DFT results

We ran MACE-MPA-0 (machine-learned potential) on ordered Ga$_{0.2}$Al$_{0.8}$P (R3m, No. 160) and found that its volume per atom is 20.7 Å3/atom. We ran GLLB-SC on a (100) film of zirconia (about 9 Å thick, with Hf for the outermost Zr) and found that its theoretical minimum direct energy gap is 6.213 eV. When a Cd1 Hg1 S1 Se1(11-20) slab (P3m1, No. 156) (6.3 Å film) is calculated with LDA, the valence band maximum below the vacuum level is 5.93 eV. When Ag1 Au1 Pd2 Sn2 (P-3m1, No. 164) is calculated with SevenNet-0 (machine-learned potential), the volume per atom is 18.7 Å3/atom. When H$_{i}$[0] in tetragonal germanium dioxide (24-atom cell, Ge-rich) is calculated with PBEsol, the E$_{f}$ is 1.58 eV. We ran r2SCAN on a molybdenum ditelluride(001) slab (Pa-3, No. 205) (13.5 Å film) (remark: doubtful: the cells may differ in a second way, such as a distortion that only some of them made, so their differences needn't come from the stated change) and found that its electron work function is 4.82 eV. Measurements on MoTe2 (2H, P63/mmc) find a work function of 4.8 eV ((001) face, 300 K, photoelectron spectroscopy). When BaCu2O2 (I41/amd) is calculated with r2SCAN (remark: doubtful), the c-axis lattice parameter is 10.06 Å. Experiment gives it a = 5.722, c = 10.064 Å (diffraction). We ran r2SCAN+rVV10 on a hexagonal nickel(II) sulfide(11-20) slab (8.5 Å film) and found that its electron work function is 5.16 eV.